Formula, Symmetry, System, Theory, Remark, Result, lab value
tetragonal SnSrLi2O4, I-42m, -, r2SCAN, -, bulk modulus B 80 GPa, -
orthorhombic Sn16PdCu12Ca3O48, Fmm2, -, HSE06, the magnetic order is undecided, magnetic moment 0.10 μB per atom, -
orthorhombic GaTa, Cmcm, -, r2SCAN+rVV10, -, elongation of the equilibrium morphology 1; degree of flatness of the equilibrium particle shape 1.046; surface area fraction of the dominant form on the equilibrium crystal shape 56 %; area-weighted mean surface energy from the Wulff construction 2.09 J/m^2; 5 nm particle formation energy -0.012 eV atom⁻¹; Wulff shape sphericity Ψ 0.91, -
tetragonal Sc2Ba3O6(001) surface, I4/mmm, -, "DD-RSH-CAM, as a correction to r2SCAN", -, ionization energy (IE) calculated with the DD-RSH-CAM hybrid functional 5.66 eV; depth of the DD-RSH-CAM conduction band minimum below the vacuum level 0.96 eV, -
chalcopyrite MgSnAs2, I-42d, (110) surface, band alignment in G0W0 (on r2SCAN's bands), about 0.3 eV less on a face of like energy, G0W0 ionization potential of the most stable surface 5.97 eV; depth of the G0W0 conduction band minimum below the vacuum level at the most stable surface 4.48 eV, -
α-germanium monoselenide, Pnma, -, HSE06, -, theoretical minimum direct band gap 1.30 eV; theoretical E_g^SOC 0.90 eV, "smallest direct gap 1.15 eV (single crystal, room-temperature absorption), band gap 1.1 eV (orthorhombic, indirect)"
triclinic InZn3AgS5, P1, -, r2SCAN+rVV10, -, ΔH_f -0.79 eV atom⁻¹, -
tetragonal NdRbTe4, P4/nbm, -, HSE06+D3, -, mean atomic volume 34.2 Å³/atom, volume 36.10 Å³/atom (diffraction)
tetragonal Cu2Ni5Sb, I4/mmm, -, r2SCAN, -, rigidity modulus 72 GPa; tensile modulus 192 GPa, -
tetragonal Au2Nb3(110) surface, I4/mmm, -, r2SCAN, -, electron work function 4.66 eV, -
monoclinic Cu12AuO16P3, Cm, -, r2SCAN, -, ΔH_f -1.04 eV atom⁻¹, -
orthorhombic Ga3NiY, Pnma, -, r2SCAN, -, mean atomic volume 17.1 Å³/atom, -